Computed values

Crystal & Space group & Case & Theory & Remark & Result & observed \\
\hline
Ga1 Pt4 Zn3(100) surface & I4/mmm, No. 139 & 4.0 Å slab & HISS & - & calculated band gap 0.0 eV & - \\
Ba2 Cu1 O6 U1 & I4/m, No. 87 & - & HISS & - & net moment 0.1 μB per atom & - \\
Co4 Ga8 Y1 & I4/mmm, No. 139 & neutral Ga vacancy defect (VGa) (14-fold site), 26 atoms/cell & PBEsol+DMFT & - & largest lasting moment of a d shell in the paramagnet 0.228 μB; largest instantaneous moment of a d shell 1.410 μB & - \\
Al8 Rh1 & I4/mmm, No. 139 & - & r²SCAN+SOC & - & volume 15 Å³ per atom & - \\
Hf2ZrPd9 & P4/mmm & neutral H interstitial, 24-atom cell, from the pure elements & vdW-DF3-opt2 & doubtful: it includes the strain energy of another functional's geometry & defect formation energy 0.7 eV & - \\
MgRuCoSi & F-43m & neutral Co-on-Ru antisite, 32-atom cell & r²SCAN & - & density of states within about 0.4 eV of the Fermi level 0.451 states/eV per atom & - \\
Cl6 Cr2 In1(11-20) surface & P-31m, No. 162 & 12.4 Å slab & r²SCAN & - & mean distance to the nearest neighbour 2.408 Å; distance between the film's outermost nuclei 12.19 Å; shortest distance between two atoms 2.322 Å & - \\
magnesium tin nitride (MgSnN2) & I-42d, No. 122 & (110) surface plane, 3.4 Å slab & r²SCAN & - & calculated smallest direct gap 1.540 eV & bulk MgSnN2 (alloy, Fm-3m): band gap = 2.3 eV \\
Ti3TaW4 & Cmm2 & (010) surface, 9.0 Å film & HSE06 & doubtful: it includes the strain energy of another functional's geometry & surface energy 2.8 J/m² & - \\
Ge1 In4 O2 Si1 & C2, No. 5 & - & r²SCAN & - & density 5.709 g/cm³; mean distance to the nearest neighbour 2.342 Å; mean distance from Ge to its 4 nearest neighbours 2.593 Å; mean distance from Si to its 4 nearest neighbours 2.569 Å & - \\
Ba2 Li3 N4 Nb1(001) surface & C2/c, No. 15 & 9.6 Å slab & HSE06 & - & ionization potential 3.5 eV & - \\
P1 Pt3 Sr1 & C2/m, No. 12 & Ba atom occupying a Sr lattice site (BaSr), substituted fraction x = 1/6 & r²SCAN & doubtful: the cells may differ in a second way, such as a distortion that only some of them made, so their differences needn't come from the stated change & mean distance from the doped site to its 16 nearest neighbours 3.364 Å; change in volume per atom 1.607 % & - \\
Cd2 Gd1(11-20) surface & P6/mmm, No. 191 & 7.4 Å slab & HSE06 & - & net moment 2.8 μB per atom & - \\
Ga5N2P3 & Imm2 & - & HSE06 & - & lattice constant a 3.583 Å; lattice constant b 18.24 Å; lattice constant c 4.991 Å; density 4.781 g/cm³; mean distance to the nearest neighbour 2.106 Å; shortest distance between two atoms 1.975 Å & - \\
Co4 Ir1 & I4/m, No. 87 & - & SCAN+rVV10 & - & density of states within about 0.2 eV of the Fermi level 0.646 states/eV per atom; spin polarisation near the Fermi level -38.87 %; largest spin moment on one atom 1.963 μB & - \\
Ag2 Al1 Y3 & P-3m1, No. 164 & neutral Y antisite on the Al site (YAl), 36 atoms/cell & r²SCAN & - & mean outward shift of the defect site's first shell of neighbours 0.011 Å; largest shift of a host atom 0.164 Å & - \\